DFT results

formula & symmetry & theory & remark & result & experiment \\
\hline
gadolinium iron oxide GdFeO₃ & #62 & HSEsol & - & isotropic shear modulus 93.4 GPa; isotropic Young's modulus 243 GPa; isotropic Poisson's ratio 0.302; elastic constant C11 314 GPa; elastic constant C12 152 GPa; elastic constant C13 156 GPa & - \\
rock-salt thorium nitride & - & r2SCAN-L & - & formation energy -1.7 eV/atom & formation enthalpy = -378.7 kJ/mol (cubic, 298 K) \\
B33 ZrNi & - & vdW-DF3-opt2 & - & volume 16 Å³/atom & volume = 16.65 Å³/atom (diffraction) \\
NaOsO$_3$ & Pnma & r2SCAN+rVV10 & in its own antiferromagnetic order & net magnetic moment 0.0 μB/atom & - \\
Fe$_2$BP$_3$O$_{12}$ & P6$_3$/m & r2SCAN & - & lattice constant a 8.042 Å; lattice constant c 7.435 Å & a = 8.031, c = 7.409 Å (hexagonal) \\
LiGdF4 & I41/a & r2SCAN+D3 & in its own antiferromagnetic order & net magnetic moment 0.0 μB/atom & - \\
spinel ZnFe2O4 & Fd-3m & HSE06 & - & highest phonon at Γ with LO-TO splitting 679 cm⁻¹ & - \\
barium manganese trioxide (BaMnO$_3$) & P6$_3$mc & LDA & without LO-TO splitting & highest zone-center phonon frequency 687 cm-1 & highest zone-centre phonon = 660 cm⁻¹ (single crystal, 295 K, Raman) \\